First-principles data

[PBEsol] PdTe2(111) (#205), t_film = 11.4 Å: work function φ = 5.0 eV
[WC] YNiAl (P-62m), (10-10) surface, 6.0 Å film (remark: doubtful: it includes the strain energy of another functional's geometry): E_surf = 1.8 J/m2
[WC] Y2AlGaO6 (#148): theoretical band-gap energy = 4.9 eV
[PBEsol] InGaO3 (#148), neutral In on the Ga site, 40-atom cell, μ_i = μ_i(pure element): formation enthalpy = 1.0 eV
[revPBE+D3(BJ)] Zn2PBr, 2D slab (remark: doubtful): CBM depth below vacuum = 3.7 eV
[PBEsol] CoAl (#164): density of electronic states g(E) within roughly 0.4 eV on either side of the Fermi level = 0.861 states/eV per atom, near-E_F spin polarization = -47.75 %, largest atomic spin magnetic moment = 1.770 μ_B
[r²SCAN] Pt2GeSi(100) (#51), t_film = 4.9 Å: density of electronic states g(E) within roughly 0.2 eV on either side of the Fermi level = 0.163 states/eV per atom
[PBE+D3(BJ)] HfZr2TaS8 (#156): theoretical band-gap energy = 0.0 eV
[PBE] Ni2GeSi (Pmn21), (010) surface, 10.5 Å film: density of electronic states g(E) within roughly 0.2 eV on either side of the Fermi level = 0.427 states/eV per atom
[vdW-DF-cx] AuSn2 (Pbca), Sb substituting for Sn (site 1 of 2), 1 in 16: density of electronic states g(E) within roughly 0.4 eV on either side of the Fermi level = 0.385 states/eV per atom
[PBE] Cs2LiVS4(100) (#70), t_film = 5.8 Å: valence band maximum below the vacuum level = 3.3 eV
[PBEsol] MgZn2O3 (#8), substitutional Y impurity at the Mg site (site 1 of 2), 1 out of 6: unit-cell parameter a = 11.79 Å, lattice parameter b = 3.310 Å, unit cell dimension c = 7.684 Å, average distance from the dopant site to its 4 nearest neighbors = 2.137 Å, ΔV_atom/V_atom = 2.982 %
[PBE] TiSi, thin (100)-oriented layer, around 10 angstroms thick, outermost silicon swapped out for aluminum: density of electronic states g(E) within roughly 0.2 eV on either side of the Fermi level = 0.699 states/eV per atom
[PBEsol] B19 TiAu martensite(110), t_film = 6.1 Å: magnetization M = 0.3 μB/atom
[SevenNet-0 (machine-learned potential)] GeZrO4 (#125): formation energy per atom = -2.5 eV/atom
[PBE] Ti3Sn(111) (#221), t_film = 9.6 Å: work function φ = 4.3 eV
[PBE] SnGe3S2Te2 (#6) (remark: doubtful): hole effective mass (harmonic mean over directions) = 0.383 m₀
[PBE] ZrTiO4 (#119) (remark: doubtful): volume = 13 A^3/atom
[PET-OMat-S (machine-learned potential)] fcc In: volume = 28 A^3/atom; vs experiment: In (I4/mmm): volume = 26.14 Å³/atom (diffraction)
[LDA] ZnZr2 (#139): unit-cell parameter a = 3.020 Å, unit cell dimension c = 12.42 Å; vs experiment: a = 3.3, c = 11.26 Å (MoSi2 type)
[LDA] PbSnF4 (#20), substitutional Sb impurity at the Sn site, 1 out of 4 (remark: doubtful): total magnetization of the cell = 0.334 μ_B, largest atomic spin magnetic moment = 0.071 μ_B
[PBE] Cd4Hg2SSe5 (#156), neutral Cd vacancy defect (site 4 of 4), 36-site supercell (remark: doubtful): total magnetization of the cell = 0.420 μ_B, largest atomic spin magnetic moment = 0.047 μ_B
[PBE] Ta3NbO10 (Amm2), As substituting for O (site 3 of 6), 1 in 20: theoretical largest E_g near the Fermi energy = 0.829 eV, theoretical E_LUMO − E_HOMO = 0.829 eV
[PBE] Fe6PtNi (#123): density of electronic states g(E) within roughly 0.4 eV on either side of the Fermi level = 0.900 states/eV per atom, near-E_F spin polarization = -62.33 %, largest atomic spin magnetic moment = 2.857 μ_B
[PBE+D3(BJ)] NbMoS4 (#187), substitutional Bi impurity at the S site (next to 3 Mo), 25% Bi-doped: density of electronic states g(E) within roughly 0.4 eV on either side of the Fermi level = 0.622 states/eV per atom
[PBEsol] BaSrTi2O6 (Fm-3m): average high-frequency dielectric constant = 6.575, isotropically averaged refractive index n(λ → ∞) = 2.564, Δn (n_e − n_o) = 0.000; vs experiment: Ba0.5Sr0.5TiO3 (alloy, Pm-3m): electronic permittivity = 5.43 (298 K, square of refractive index, film deposited at 25% OMR, refractive index squared), refractive index = 2.45 (film, at 470 nm, 298 K)
[PBE] SnSiGe2(11-20) (#160), H-terminated 6.3 Å slab: film thickness t between the outermost non-hydrogen atom centers = 4.325 Å, shortest distance between non-H atoms = 2.418 Å
[MACE-MPA-0 (machine-learned potential)] Mo3ReS8 (Imm2), neutral Re-on-Mo antisite (site 1 of 2), 24-atom cell, from the pure elements (remark: doubtful: it includes the strain energy of another functional's geometry): formation enthalpy = 1.3 eV
[PBE] Ir2Si3 (#164), substitutional Al impurity at the Si site (6-fold site), 1 out of 18: density of electronic states g(E) within roughly 0.4 eV on either side of the Fermi level = 0.206 states/eV per atom
[PBEsol] Sc2Sb2SeS2Te3, 2D slab: mixing enthalpy ΔH_mix with respect to Sc2Sb2Se3Te3 and Sc2Sb2S3Te3 in the same 2D structure = -6.825 meV atom⁻¹
[HSE06@PBE] BiSb3S3Te3 (#8), 2D slab, layer number N = 1 (remark: doubtful): CBM depth below vacuum = 4.4 eV
[r²SCAN] LuAlO3 (R3c), neutral Lu vacancy, 40-atom cell: total magnetization of the cell = 3 μ_B, largest atomic spin magnetic moment = 0.437 μ_B